At the PBEsol level, a 2D sheet of Ge2SeTe shows an ionization potential of 4.30 eV.

According to PBE, a Th2S3-type O3Ti2(100) slab (15.8 Å thick) has a mean distance to the nearest neighbour of 2.013 Å, a distance between the film's outermost nuclei of 16.21 Å and a shortest distance between two atoms of 1.852 Å.

According to LDA, an AsIMg2(11-20) slab (#160) (8.8 Å thick) has an electron affinity of 4.08 eV.

According to HSE06, GeHfO8SiSn (#47) has a calculated band gap of 3.23 eV.

According to PET-MAD-S 1.6 (machine-learned potential), the neutral Ge vacancy in CGe3Si4 (#215) (32-atom host supercell, chemical potentials taken from the elemental phases) has a defect formation energy of 2.47 eV.

At the LDA level, SSeW (#160) shows a hole mass (harmonic mean over directions) of 0.693 m_e.

According to MACE-MPA-0 (machine-learned potential), AlN has a volume of 10.7 Å³ per atom. In the lab, it shows a volume of 10.43 Å³/atom (diffraction).

At the PBE level, a neutral Si interstitial in Si4GeC3 (P-43m) (32-atom cell) shows a density of states within about 0.4 eV of the Fermi level of 0.078 states/eV per atom.

According to HSE06, AgCoGaO3 (#31) has a net moment of 0.50 μB per atom.

According to r2SCAN, an As3GaIn2(11-20) slab (#156) (6.4 Å thick) has an ionization potential of 5.19 eV.

At the PBEsol level, a Mn substitutional on Cu in BiCo2CuO4 (#2) (1 in every 4 substituted) shows a lattice constant a of 2.941 Å, a lattice constant b of 4.847 Å, a lattice constant c of 6.508 Å, a mean distance from the doped site to its 2 nearest neighbours of 2.010 Å and a change in volume per atom of -0.140 %.

According to LAK, neutral Se on the S site (site 1 of 5) in Hf2S7SeSn2 (#8) (24-atom host supercell, chemical potentials taken from the elemental phases) (remark: doubtful: it includes the strain energy of another functional's geometry) has a defect formation energy of 0.56 eV.